In the lab, unstrained BaAu2 (P6/mmm) shows a volume of 27.44 Å³/atom (diffraction). According to MACE-MPA-0 (machine-learned potential), BaAu2 [P6/mmm] (-0.5% biaxial strain in the (10-10) plane) has an atomic volume of 29 Å³/atom.
Measurements on LiBr (Fm-3m) find a volume of 20.81 Å³/atom (diffraction). At the PBE+D3 level, rock salt LiBr shows an atomic volume of 20 Å³/atom.
Experimentally, NaI (Fm-3m) has a shear modulus of 8.6 GPa (rock salt, single crystal, 295 K, Hill average of single-crystal constants, ultrasonic pulse), a Young's modulus of 22 GPa, a C11 of 29.31 GPa (single crystal, 293 K, ultrasonic), a C12 of 8.9 GPa (NaCl type, single crystal, 298 K), a C44 of 7.33 GPa (300 K) and a Poisson's ratio of 0.28 (single crystal, 300 K, isotropic average of handbook single-crystal elastic constants). According to LDA, NaI [Fm-3m] has a polycrystalline shear modulus in the Voigt-Reuss-Hill approximation of 10.71 GPa, a Young's modulus E in the Hill approximation of 27.45 GPa, a C11 of 44.78 GPa, a C12 of 8.99 GPa, a C44 of 7.50 GPa and a polycrystalline Poisson's ratio ν (Hill average) of 0.281.
At the GGA-PBEsol level, C15 CaPt2 [Fd-3m] shows an electron-phonon coupling constant λ of 0.519 and an electronic mean free path ℓ at 300 K of 4.718 nm.
According to GLLB-SC, ScAgSe2 [P-3m1] (+1.5% biaxial strain in the (0001) plane, other dimensions held) has a conduction-band effective mass of 0.84 m0.
According to MS2, AlBN2 [R3m] (under biaxial strain of -1.5% in the (0001) plane) has a conduction-band effective mass of 0.41 m0.
According to GGA-PBE, Ag [Fm-3m] (under biaxial strain of +1.5% in the (001) plane) has a (ρλ)_ab of 8.697 10⁻¹⁶ Ω m², a bulk resistivity × MFP, c direction of 8.785 10⁻¹⁶ Ω m², a strain energy of 1.769 meV atom⁻¹ and a direction-averaged in-plane stress σ_ip (positive for tension) of 1.050 GPa.
At the GGA-PBEsol level, InAlP2 [P3m1] shows a C33 of 153.1 GPa, a C44 of 30.18 GPa, a polycrystalline Poisson's ratio ν (Hill average) of 0.290, a H_V (empirical estimate) of 5.581 GPa, an aggregate compressional wave velocity V_P of 5.802 km/s and a polycrystalline transverse sound velocity of 3.157 km/s.